Simulation summary

compound & space group & case & measured & theory & result \\
\hline
YP & Cmcm & - & YP (Fm-3m): volume = 22.69 Å³/atom (diffraction) & PBEsol & atomic volume 21 Å^3/atom \\
Sr2Zn3Al5 & P-4m2 & +3% biaxial strain in the (110) plane & - & r2SCAN & atomic volume 22 Å^3/atom \\
MgTi3Pt4 & R-3m & - & - & PBEsol & calculated energy gap 0.0 eV \\
double perovskite Ba2LuBiO6 & - & - & - & MACE-MPA-0 (machine-learned potential) & formation energy -2.6 eV/atom \\
CaCu2Al & R-3m & - & - & r2SCAN & lowest zone-centre optic mode frequency (negative when imaginary) 111.2 cm-1 \\
Ta7Ni & Im-3m & +2.25% biaxial strain in (110), no Poisson relaxation & - & r2SCAN & average DOS within approximately ±0.2 eV of the Fermi level 1.074 states/eV per atom; mean biaxial stress (tension positive) 8.794 GPa \\
NaCuBrI & P3m1 & constrained to the AgCuBrI lattice & - & r2SCAN & lowest zone-centre optic mode frequency (negative when imaginary) 22.35 cm-1 \\
Ca6Bi2O & Fm-3m & - & - & PET-OMat-S (machine-learned potential) & atomic volume 28 Å^3/atom \\